Calculated properties

Task: estimate the HSE result for In4Ni4Ca3(001) (space group I-43m) (11.5-Å-thick slab) (remark: doubtful: it includes the strain energy of another functional's geometry).
Answer: surface energy σ 1.10 J/m2

Q: What does r²SCAN give for a vanadium atom occupying a Mn lattice site in Ir7Mn (space group I4/mmm) (site fraction 1/4)?
A: The lattice constant a is 5.423 Å, the cell length c is 7.670 Å, the average of the 12 shortest interatomic distances from the doping site is 2.681 Å and the ΔV/V (per-atom volumes) is -0.071 %.

Q: What does HISS give for neutral antisite Zn on the Co sublattice (Zn(Co)) in SnZnCoO4 (space group Imma) (28-atom simulation cell)?
A: The net spin magnetisation per cell is 9 μB and the maximum local spin moment is 2.699 μB.

Q: What does LAK give for a nanosheet of MoWS3Se (space group P2/m) (N = 2 layers) (remark: doubtful)?
A: The electron band mass is 0.50 m0.

Task: estimate the BEEF-vdW result for Al4CuRu4Nb (space group Amm2) (remark: doubtful: it includes the strain energy of another functional's geometry).
Answer: ΔE_f -0.58 eV per atom

Q: What does HSE12 give for a Sb atom occupying a Bi lattice site (Sb(Bi)) in BiRhS (space group P2_13) (site fraction 1/8)?
A: The computed largest gap near E_F is 1.164 eV and the computed gap between the highest occupied and lowest unoccupied levels is 1.164 eV.

Task: estimate the GW (G₀W₀@r2SCAN) result for a neutral O-site vacancy (V(O)) (site 1 of 3) in BaGeAs2O8 (space group C2/m) (36-atom simulation cell).
Answer: computed largest gap near E_F 5.040 eV and computed gap between the highest occupied and lowest unoccupied levels 5.040 eV

Q: What does WC give for Al4Mn(110) (space group I4/m) (13.2-Å-thick slab)?
A: The WF is 3.99 eV.

Q: What does SevenNet-0 (machine-learned potential) give for 9R-BaRuO3 (space group R-3m)?
A: The average volume per atom is 14.4 Å³ per atom.
Measurements on it find a volume of 13.78 Å³/atom (diffraction).

Q: What does r²SCAN give for a Sb atom occupying an In lattice site (Sb(In)) in CuAu-ordered InCuS2 (site fraction 1/8)?
A: The ΔE_sub is 2.26 eV.

Q: What does r2SCAN+SOC give for Zn6Ir3Mg2 (space group C2/m)?
A: The electronic DOS in a window of about ±0.4 eV centered on the Fermi energy is 0.385 states/eV per atom.

Q: What does PET-MAD-S 1.6 (machine-learned potential) give for a Sn atom occupying an Y lattice site (Sn(Y)) in hexagonal YSi2 (site fraction 1/8)?
A: The ΔE_sub is 3.88 eV.

Q: What does N12 give for SbGaS2Te (space group Cc) (remark: doubtful)?
A: The electron band mass is 0.82 m0.

Q: What does GGA-PBEsol give for a neutral Pd self-interstitial (Pd(i)) in Pd7MgTe2 (space group I4/mmm) (30-atom cell, chemical potentials of the pure elements)?
A: The E_f is 0.08 eV.

Q: What does HSE give for neutral antisite S on the Ti sublattice (S(Ti)) in SnTiS2Se2 (space group Cm) (36-atom simulation cell) (remark: doubtful: the average over energy may be far from the value at the Fermi level itself, and can even change the other way)?
A: The electronic DOS in a window of about ±0.4 eV centered on the Fermi energy is 0.053 states/eV per atom.

Q: What does HSE give for Al2InAs3(100) (space group Pmn2_1) (4.1-Å-thick slab)?
A: The computed minimum direct energy gap is 2.575 eV.